LDA predicts that rhombohedral In<sub>2</sub>SrBaI<sub>6</sub> (R3, #146) has an electron band mass of 0.87 m_e.

r²SCAN predicts that monoclinic Ag<sub>4</sub>Y<sub>4</sub>Se<sub>3</sub>STe<sub>4</sub> (Cm, #8) has a mean atomic volume of 26.9 Å³/atom.

PBEsol+DMFT gives the (110) facet of monoclinic VMn<sub>2</sub>S<sub>4</sub> (C2/m, #12) (9.2 Å thick film) a theoretical electronic band gap of 0.00 eV.

PBEsol+DMFT gives monoclinic TaSn<sub>2</sub>VTe<sub>5</sub>Se<sub>3</sub> (Pm, #6) a theoretical electronic band gap of 0.00 eV.

PBEsol predicts that monoclinic VSrO<sub>3</sub> (P2<sub>1</sub>/m, #11) has a maximum site-projected spin moment of 0.770 μB.

PBEsol predicts that rhombohedral RhSmSr<sub>3</sub>O<sub>6</sub> (R-3c, #167) has a maximum site-projected spin moment of 4.963 μB.

PBEsol predicts that the (11-20) surface of Ti4CrAlN2 (P-6m2) (4.4 Å film) has an E<sub>vac</sub> − E<sub>F</sub> of 3.57 eV.

PET-MAD-S 1.6 (machine-learned potential) predicts that the (0001) facet of rhombohedral AlTa<sub>6</sub>Ti<sub>8</sub> (R-3, #148) (11.2 Å thick film) has a surface energy per unit area of 2.21 J/m².

mBEEF predicts that a neutral zirconium-on-bismuth antisite (site 2 of 2) in rhombohedral ZrBi<sub>2</sub>CaO<sub>6</sub> (R3, #146) (periodic cell with 30 atoms) (remark: doubtful: differences from other cells or methods may come from unequal k-meshes, smearings or other settings) has a maximum site-projected spin moment of 0.408 μB.

MS-PBEl predicts that a neutral missing niobium atom in tetragonal Pd<sub>9</sub>Nb<sub>2</sub>Sb (P4/mmm, #123) (24-atom supercell, elemental reference states) (remark: doubtful: it includes the strain energy of another functional's geometry) has a formation energy of 1.74 eV.

MACE-MPA-0+D3(BJ) (machine-learned potential) predicts that C substituting for Se (site 1 of 2) in GaSe (P-6m2) (1 in 16) has an energy of substitution of 4.18 eV.

When TaRhSi (Pnma) is measured, a = 6.366, b = 3.747, c = 7.298 Å (on the paper's own axes). r²SCAN predicts that TaRhSi (Pnma) has an a-axis length of 6.378 angstrom, a lattice parameter b of 3.739 angstrom and a unit-cell edge length c of 7.292 angstrom.

r²SCAN predicts that a bromine-on-fluorine substitution in a sheet of titanium monofluoride (TiF) (1 out of 18) has a N(E) within ~0.4 eV of E<sub>F</sub> of 0.421 states/eV per atom.

HSE06 gives the (010) surface of Al4PAsSb2 (Cm) (8.3 Å film) a surface energy per unit area of 0.67 J/m².

HSE06+D3 gives a 2D sheet of rhombohedral H<sub>3</sub>OBr (R3m, #160) (3L) a theoretical electronic band gap of 5.19 eV.

r²SCAN gives the (101) surface of Ti4Nb3 (I4/mmm) (9.7 Å film) a surface energy per unit area of 2.06 J/m².

PBEsol+D3(BJ) gives SnGe2Se6 (C2/c) (remark: doubtful) a direction-averaged hole mass m<sub>h</sub> (harmonic mean) of 1.205 m_e.

PBEsol gives Zr2Nb (P4/nmm) a mean atomic volume of 20.6 Å³/atom.

N12 gives the (10-10) surface of RhIn2 (P-62m) (6.4 Å film) (remark: doubtful) a N(E) within ~0.2 eV of E<sub>F</sub> of 0.732 states/eV per atom.

MGGAC predicts that hexagonal Pt<sub>5</sub>Mo (P-62m, #189) has a N(E) within ~0.4 eV of E<sub>F</sub> of 0.962 states/eV per atom.

MACE-MPA-0 (machine-learned potential) predicts that a zirconium-on-hafnium substitution in tetragonal TiHfGe (P4/nmm, #129) (1 out of 8) has an energy of substitution of -0.20 eV.

r²SCAN gives a nitrogen-on-carbon substitution (site 2 of 3) in rhombohedral Al<sub>2</sub>VTi<sub>4</sub>C<sub>3</sub> (R3m, #160) (1 out of 12) a N(E) within ~0.4 eV of E<sub>F</sub> of 0.382 states/eV per atom.

r²SCAN predicts that the (001) surface of Ca3Ir4Sn4 (I-43m) (8.0 Å film) has an E<sub>vac</sub> − E<sub>F</sub> of 4.35 eV.

r2SCAN+SOC gives a gallium-on-indium substitution in triclinic InCuBrI<sub>3</sub> (P1, #1) (1 out of 5) (remark: doubtful: it includes the strain energy of another functional's geometry) an energy of substitution of 0.15 eV.

HISS gives the (101) facet of tetragonal Mo<sub>8</sub>W (I4/mmm, #139) (8.9 Å thick film) a N(E) within ~0.2 eV of E<sub>F</sub> of 0.506 states/eV per atom.

MS1 predicts that a cadmium-on-tin substitution in orthorhombic strontium orthostannate (Sr<sub>2</sub>SnO<sub>4</sub>) (Cmce, #64) (1 out of 4) (remark: doubtful: it includes the strain energy of another functional's geometry) has an energy of substitution of 5.36 eV.

HISS predicts that a phosphorus-on-oxygen substitution (6-fold site) in tetragonal TaCa<sub>6</sub>O<sub>8</sub> (I4/mmm, #139) (1 out of 16) has a N(E) within ~0.4 eV of E<sub>F</sub> of 0.240 states/eV per atom.

MACE-MPA-0 (machine-learned potential) gives monoclinic B<sub>5</sub>N<sub>3</sub>As<sub>2</sub> (Cm, #8) (remark: doubtful: it relaxed to a cell whose proportions differ from the given one's by over 8%) a Hill shear modulus of 127.8 GPa, a Hill Young's modulus E<sub>H</sub> of 317.0 GPa, a Poisson's ratio from the Hill-averaged bulk and shear moduli of 0.240 and an empirical Vickers hardness estimate of 19.30 GPa.

r²SCAN predicts that the (100) facet of monoclinic PdTe<sub>5</sub> (P2/m, #10) (15.3 Å thick film) has an E<sub>vac</sub> − E<sub>F</sub> of 4.87 eV.

PET-OMat-S+D3(BJ) (machine-learned potential) predicts that the (001) facet of monoclinic AlGa<sub>2</sub>InSe<sub>6</sub> (C2/c, #15) (13.0 Å thick film) has a surface energy per unit area of 0.46 J/m².

r²SCAN gives a neutral missing aluminum atom (next to 2 Al and 3 Ni) in triclinic Al<sub>3</sub>NiY<sub>3</sub> (P-1, #2) (periodic cell with 28 atoms) an avg. 1NN radial relaxation around the defect (+ outward, − inward) of 0.029 angstrom and a largest host-atom relaxation distance of 0.251 angstrom.

LDA predicts that a germanium-on-phosphorus substitution in triclinic AgPS<sub>4</sub> (P-1, #2) (1 out of 6) (remark: doubtful: the moment doesn't fit the electron count, so bands are partly filled on this k-mesh) has a net μ<sub>spin</sub> per cell of 0.692 μB and a maximum site-projected spin moment of 0.127 μB.